DFT results

Crystal	Space group	Case	measured	Theory	Remark	Result
CaGe	Cmcm	+1.5% biaxial strain in the (001) plane	-	HSE	without LO-TO splitting	highest zone-center phonon frequency 221 cm⁻¹
Cu1 Mo3	No. 65	-	-	GGA-PBEsol	-	formation energy 0.15 eV per atom
Pd3 Pt1	No. 139	constrained to the Rh3Pt lattice	-	r²SCAN+SOC	-	density of states within about 0.2 eV of the Fermi level 1.628 states/eV per atom; mean Fermi velocity 2.694 10⁵ m/s
As3 Mg2 Sb1 Sr4	No. 8	-	-	r²SCAN	-	formation energy -1.24 eV per atom
B4 Nb1 Ti1	No. 47	1/1 SL	-	GGA-PBEsol	-	density of states within about 0.4 eV of the Fermi level 0.245 states/eV per atom; Drude plasma energy (mean over directions) 6.657 eV; resistivity times mean free path, ρλ (mean over directions) 8.739 10⁻¹⁶ Ω m²
ordered InP0.6As0.4	No. 119	-	-	GGA-PBEsol	-	shear modulus (Hill average) 29.84 GPa; Young's modulus (Hill average) 77.15 GPa; elastic constant C11 108.8 GPa; elastic constant C12 28.49 GPa; elastic constant C13 49.10 GPa
Li1 Se1	No. 2	-	-	WC	-	theoretical band gap 0.56 eV
Ba2 Ca1 O3 S3 Zn3	No. 146	ε_biax = -4.5% in the (0001) plane	-	MS1	-	volume 19.1 Å³ per atom
Fe2P-type Pd2Ge	-	-	-	HSE	-	volume 14.9 Å³ per atom
Al1 Cu1 Fe1	No. 129	-	-	LDA (VWN)	-	net magnetic moment 0.63 μB per atom
NaCa2InCl6	R3	-	-	r²SCAN	without LO-TO splitting	highest zone-center phonon frequency 254 cm⁻¹
Ag1 Rb3 Te1	No. 176	-	-	GGA-PBEsol	-	volume 42.5 Å³ per atom
ordered ZnSe0.125Te0.875	No. 156	-3% biaxial strain parallel to (10-10), zero out-of-plane strain	-	DD-r²SCANH	-	theoretical smallest direct gap 1.913 eV
Br1 La1 O2 Pb1	No. 107	-	-	MACE-MPA-0 (machine-learned potential)	-	bulk modulus 36 GPa
K1 S2 Y1	No. 194	constrained to the RbYS2 lattice	K1 S2 Y1 (R-3m): band gap = 4.01 eV (doped, band edge in photoluminescence excitation)	vdW-DF-cx	-	theoretical band gap 2.30 eV
VRh2Pt	Ama2	-	-	GGA-PBEsol	-	elastic Debye temperature 431.1 K
Au2 Ca1 Ga2 Sc1	No. 164	at 4 GPa	-	HSE	-	lowest optical phonon at the zone centre (negative if imaginary) 71.40 cm⁻¹
Cu1 Ir1 Zr1	No. 63	at 5 GPa	-	r²SCAN	-	longest distance from Zr to its first shell of neighbours 3.348 Å; change in volume -2.516 %
Ag1 Ge1 Y1	No. 186	-	-	MACE-MPA-0 (machine-learned potential)	without LO-TO splitting	highest zone-center phonon frequency 192 cm⁻¹
Sb2 Sc1 Ti2 Zr1	No. 107	-	-	HSE	-	lowest optical phonon at the zone centre (negative if imaginary) 100.7 cm⁻¹
Zr2TiZn	P4/mmm	-	-	PET-MAD-S 1.6 (machine-learned potential)	doubtful: it relaxed to a cell whose proportions differ from the given one's by over 8%	elastic constant C44 64.86 GPa; Poisson's ratio (Hill average) 0.377; longitudinal speed of sound in a polycrystal 4.487 km/s; transverse speed of sound in a polycrystal 1.993 km/s; elastic Debye temperature 248.5 K
B1 Cl2 O3 Rb1 Zn2	No. 155	-	-	r²SCAN+D4	-	lowest optical phonon at the zone centre (negative if imaginary) 36.85 cm⁻¹; mean electronic relative permittivity 2.404; long-wavelength refractive index (mean over directions) 1.550; birefringence (extraordinary less ordinary index) -0.005
C2 N1 Ti3	No. 164	constrained to the Zr3C2N lattice	-	OFR2	-	density of states within about 0.2 eV of the Fermi level 0.308 states/eV per atom
Ca1 Ge1 H1 In1	No. 156	-	-	LAK	-	mean electron effective mass 0.33 electron masses